DFT results

Within r2SCAN+rVV10, the SrTa₂O₆ (010) surface [C2/m] (slab thickness = 3.9 Å) is found to have an electron affinity of 3.46 eV.
the Be₄CdTe₅ (100) surface [I4̄m2] (slab thickness = 6.1 Å) was studied in hybrid DFT (HSE06), where its electron affinity equals 3.96 eV.
Within HSE12s, the LiCaBi (100) surface [Pnma] (slab thickness = 7.7 Å) is found to have an electron affinity of 2.92 eV.
the NaScS₂ (112̄0) surface [R3̄m] (slab thickness = 7.4 Å) was studied in hybrid DFT (HSE06), where its electron affinity equals 2.65 eV.
the Cs₂TlVSe₄ (100) surface [I4̄2m] (slab thickness = 12.7 Å) was studied in vdW-DF2, where its electron affinity equals 3.96 eV.
Within hybrid DFT (HSE06), the ZnSiO₃ (112̄0) surface [R3m] (slab thickness = 6.3 Å) is found to have an electron affinity of 2.88 eV.
A free-standing 2D crystal of AsP₃ [Cm] (thickness of 2 layers) was studied in DFT-LDA (remark: doubtful), where its electron affinity equals 4.96 eV.
the KO (110) surface [Cmce] (slab thickness = 4.8 Å) was studied in SCAN+rVV10, where its electron affinity equals 0.65 eV.
Within r2SCAN+rVV10, the LiCrGe₂O₆ (001) surface [C2/c] (slab thickness = 10.2 Å) is found to have an electron affinity of 4.89 eV.
the HfGeO₄ (100) surface [P4/nbm] (slab thickness = 5.1 Å) was studied in TASK, where its electron affinity equals 2.25 eV.
Within hybrid DFT (HSE06), the (010) surface of Ga2Al3AsSb4 [Cm] (4.3 Å film) is found to have an electron affinity of 3.51 eV.
Within DFT (r2SCAN), the CsInBr₃ (010) surface [P1̄] (slab thickness = 15.0 Å) is found to have an electron affinity of 2.80 eV.
A free-standing 2D crystal of GeO [Pmn2₁] (thickness of 4 layers) was studied in hybrid DFT (HSE06), where its electron affinity equals 3.32 eV.
Within hybrid DFT (HSE06), a slab model of the (110) surface of TiNiGe (around 8 Å in thickness, indices relative to the ordered structure's axes, outermost Ge exchanged for Si) is found to have an electron affinity of 3.71 eV.
the BaGaTaO₅ (110) surface [C2/c] (slab thickness = 10.7 Å) was studied in DFT (r2SCAN), where its electron affinity equals 1.36 eV.
Within DFT (r2SCAN), a neutral missing Se atom (site 3 of 3) in a sheet of In₃GaSe₃S (32-atom supercell) (remark: doubtful) is found to have an electron affinity of 4.36 eV.
Within r2SCAN+D3(BJ), a free-standing 2D crystal of Cu₂SnCl₆ [R3] (thickness of 2 layers) (remark: doubtful) is found to have an electron affinity of 5.02 eV.
the NaSrBi (101̄0) surface [P6̄2m] (slab thickness = 14.4 Å) was studied in DFT (r2SCAN), where its electron affinity equals 2.41 eV.
Within DFT (r2SCAN), the (100) surface of BaMgBiF [P4/nmm] (9.3 Å film) is found to have an electron affinity of 2.14 eV.
The (010) surface of NaHgSe [C2/m] (13.4 Å film) was studied in hybrid DFT (HSE06), where its electron affinity equals 2.82 eV.
Within r2SCAN+D3(BJ)-ATM, the MgLaNO (100) surface [Pca2₁] (slab thickness = 11.4 Å) is found to have an electron affinity of 1.69 eV.
Within HSE03, S-site Se (next to 1 Sb) in a sheet of SbS₂ (site fraction 1/20) (remark: doubtful: the cells may differ in a second way, such as a distortion that only some of them made, so their differences needn't come from the stated change) is found to have an electron affinity of 3.19 eV.
Within DFT-LDA, the Ag₂PdF₄ (010) surface [P2₁/c] (slab thickness = 8.7 Å) is found to have an electron affinity of 5.13 eV.
Experimentally, SnSe (orthorhombic (GeS-type, Pnma)) has an electron affinity of 4.03 eV ((100) face, photoemission plus optical absorption). Within DFT-LDA, a sheet of SnSe [P21/m] (4 layers) (remark: doubtful: the cells may differ in a second way, such as a distortion that only some of them made, so their differences needn't come from the stated change) is found to have an electron affinity of 4.07 eV.